Formula	Symmetry	Case	Method	Result	experiment
rhombohedral Pb4SSeTe2	No. 160	ε_biax = +2% in the (0001) plane	mBJ	directional harmonic mean hole mass ⟨1/mh*⟩⁻¹ 0.135 m_e	-
β-Si3N4	-	-	PET-MAD-S 1.6+D3(BJ) (machine-learned potential)	ΔEf -1.4 eV atom⁻¹	formation enthalpy -1.226 eV/atom (powder, 298.15 K, fluorine combustion calorimetry)
trigonal Ga5InP3As3	No. 156	-	PBE	volume 23 A^3/atom	-
α-MgH2	P42/mnm	-	r²SCAN	structural energy difference relative to the Pbcn form -2.09 meV atom⁻¹	-
TiN	Fm-3m	on the lattice of ZrN	PW91	DOS near EF (about ±0.2 eV) 0.589 states/eV per atom; ⟨vF⟩ 5.425 10⁵ m/s	-
aktashite (Hg3Cu6As4S12)	-	uniaxially strained by +0.5% along [0001]	PBE	mean ε_trans -0.127 %	-
trigonal Pb2ZrBa3O9	No. 164	-	r²SCAN	lowest optical-branch frequency at the BZ center (negative for an imaginary mode) -32.06 1/cm	-
TaWB2	R-3m	-	PET-OMAD-S (machine-learned potential)	single-crystal elastic constant C44 184.6 GPa; isotropic Poisson ratio (VRH) 0.266; longitudinal acoustic velocity (polycrystalline average) 5.671 km s⁻¹; polycrystalline transverse sound velocity 3.202 km s⁻¹; Debye temperature (elastic) 471.5 K	-